RePt in Pmma / PBE / vt (polycrystal): 2.513 km/s / Debye temperature from elastic constants: 339.1 K
MgHgS₂ in P4̄m2, -2% strain applied along the [001] axis / PBE0 / calculated lowest direct bandgap: 2.869 eV
AuCuIn in F-43m, on the lattice of AuAgIn / PBE+SOC / mean density of states in a window of roughly ±0.2 eV centred on EF: 0.426 states/eV per atom / average Fermi velocity: 9.982 10⁵ m/s
D022 TiAl₃, under 9 GPa / rVV10 / atomic volume: 14.8 Å³/atom
L11 PtCu in R3̄m, under 10 GPa / PBEsol / atomic volume: 12.9 Å³/atom
B1 BaS, (110) biaxial strain, ε = -1.6% / GW (G0W0@PBE) / calculated lowest direct bandgap: 3.423 eV [experimental value: unstrained BaS (NaCl structure, Fm-3m): smallest direct gap 3.94 eV (2 K, at X)]
zinc-blende CdTe in F-43m, at 4 GPa / PET-MAD-S 1.6 (machine-learned potential) / atomic volume: 32.3 Å³/atom [experimental value: CdTe (F-43m) at ambient pressure: volume 34.01 Å³/atom (diffraction)]
Ir3RhAl4 in Im-3m / PBEsol / crystal density: 12.28 g/cc / mean NN distance: 2.586 Å / cell length a: 5.972 Å / average distance between Ir and its 8 nearest neighbours: 2.586 Å / average distance between Rh and its 8 nearest neighbours: 2.586 Å